| Crystal | Space group | System | lab value | Method | Remark | Result |
|---|---|---|---|---|---|---|
| 1T-SnSe₂ | - | uniaxial [11-20] strain of +1.5% | SnSe2 (P-3m1): band gap 1.0 eV (n-type) | LDA | - | calculated band gap 0.35 eV |
| NaYIn₂Br₆ | R3 | [0001]–[11-20] shear strain: +3.6% | - | r²SCAN | - | mean distance to the nearest neighbour 2.895 Å; shortest distance from Br to its first shell of neighbours 2.771 Å; longest distance from Br to its first shell of neighbours 3.463 Å |
| SrSnS₂ | P4/mmm | - | - | GGA-PBEsol | - | volume 25.2 Å³ per atom |
| ZrS | P4/nmm | - | - | optB88-vdW | - | density of states within about 0.4 eV of the Fermi level 0.629 states/eV per atom |
| Pt₂PdAu₃ | P-3m1 | - | - | r²SCAN | - | energy of formation -0.03 eV per atom |
| Mg₄ZnGa | I422 | - | - | GGA-PBEsol | - | energy of formation -0.09 eV per atom |
| IrTeI | P3m1 | - | - | r²SCAN+D3(BJ) | - | lowest optical phonon at the zone centre (negative if imaginary) 116.4 cm⁻¹; mean lattice thermal conductivity at 300 K 14.92 W/(m K); lattice thermal conductivity across the c axis at 300 K 21.70 W/(m K); lattice thermal conductivity along the c axis at 300 K 1.366 W/(m K); mean lattice thermal conductivity at 300 K with a single isotope of each element 15.10 W/(m K) |
| HfWGa4 | F-43m | - | - | HSE06 | - | density of states within about 0.2 eV of the Fermi level 0.646 states/eV per atom |
| SiO₂ | Ibam | - | SiO2 (amorphous, fused quartz): static permittivity 3.9 (at 1 MHz) | GGA-PBEsol | - | static permittivity 4.5 |
| AlSiCN | P3m1 | -1.2% biaxial strain in the (0001) plane | - | HSE06 | - | calculated smallest direct gap 5.497 eV |
| KRb₂YI₆ | R-3 | - | - | rMS-RPBEl | - | energy of mixing from Rb3YI6 and K3YI6 in the R-3 structure -1.184 meV/atom |
| InCuS₂ | P3m1 | - | InCuS2 (I-42d): highest zone-centre phonon 328 cm⁻¹ (infrared spectroscopy) | r²SCAN | without LO-TO splitting | top optical phonon 356 cm⁻¹ |
| Li₂GeN₂ | I4/mmm | - | - | LDA | - | mean electron mass 0.42 electron masses |
| Ga₃TeSe₂ | Cm | +0.5% (001) biaxial strain | - | r²SCAN+D3(BJ) | - | longest distance from Te to its first shell of neighbours 2.655 Å; strain normal to the (001) plane -0.148 % |
| NaCl-type ZnSe | - | - | ZnSe (F-43m): volume 22.55 Å³/atom (diffraction) | LDA | - | volume 17.7 Å³ per atom |
| Ba₂HfS₂Se₂ | I4/mmm | +1.2% (001) biaxial strain | - | HSE06 | - | calculated smallest direct gap 1.499 eV; energy relative to the unstrained cell 3.457 meV/atom; mean in-plane stress, positive in tension 1.556 GPa |